DFT results

Mn4(As3O6)(OH)5 (P-1)
functional: r²SCAN+U+rVV10
density: 3.77 g/cm³
energy above competing phases: -2 meV/atom

Tl2Zr4N3 (R-3m, #166)
functional: r2SCAN meta-GGA
density: 9.28 g/cm³
cohesive energy: 5.91 eV/atom
states at Fermi level: 0.358 per eV per atom

Mg2TiO3 (R3m, #160)
functional: r2SCAN meta-GGA
shear modulus: 152 GPa
Young's modulus: 361 GPa

LiZr2TaC2O2 (R-3m, #166), (0001)-oriented surface
functional: r2SCAN meta-GGA
surface energy: 0.77 J/m2

Ba3O2Te (Cmcm, #63), (010)-oriented surface
functional: r2SCAN meta-GGA
remark: on (010), next to Ba and O
barrier to splitting adsorbed H2 in r2SCAN: 0.28 eV
barrier to splitting gaseous H2 in r2SCAN: 0.19 eV
transition-state energy for splitting H2 in r2SCAN: 0.19 eV

CuV2O6 (copper(II) metavanadate) (Pbam, #55)
functional: HSE06 hybrid DFT
remark: the magnetic order is undecided
largest atomic moment: 0.76 μB
magnetisation: 0.09 T
observed: CuV2O6 (triclinic, P-1): ordered moment 0.72 μB (for Cu, 0 K, powder neutron diffraction with NMR extrapolation)

YAlGeO5 (Pbam)
functional: r2SCAN meta-GGA
density: 5.27 g/cm³
energy above competing phases: -19 meV/atom
cohesive energy: 6.24 eV/atom

Ba4SiTeSe (I212121, #24)
functional: r²SCAN+rVV10
volume: 37.1 Å³/atom

ZrNiSi (F-43m)
functional: the study of doping limits (r²SCAN, against HSE06's band edges)
p-type doping limit above the valence-band top: 0.07 eV
n-type doping limit below the conduction-band bottom: -0.57 eV

Ba2CdAs2 (Pnma, #62)
functional: a fit to the RPA's screening (on r²SCAN's bands)
inverse range of the screening: 1.14 Å⁻¹

MoHg7As7P6 (R3, #146)
functional: r2SCAN meta-GGA
formation energy: 0.12 eV/atom

Sr3AlHfTaO9 (P3m1, #156)
functional: r2SCAN meta-GGA
density: 7.02 g/cm³
cohesive energy: 6.70 eV/atom

spinel MnFe2O4 (Fd-3m), start: r²SCAN
functional: spin-polarised G₀W₀@r²SCAN (with r²SCAN+U's spin-orbit coupling added)
band gap by G0W0 from r2SCAN with spin-orbit coupling: 1.30 eV
splitting of the conduction edge between the spins by G0W0 from r2SCAN with spin-orbit coupling: 2.08 eV
margin from the conduction edge up to the lowest empty d level by G0W0 from r2SCAN with spin-orbit coupling: 0.00 eV

TlAg47S24 (Amm2, #38)
functional: r²SCANh
density: 6.75 g/cm³
energy above competing phases: 12 meV/atom

LuZrN2 (P4/nmm, #129)
functional: r2SCAN meta-GGA
formation energy: -2.00 eV/atom

Ti2Fe3Zn (P-3m1, #164), (10-12)-oriented surface
functional: r2SCAN meta-GGA
work function: 4.44 eV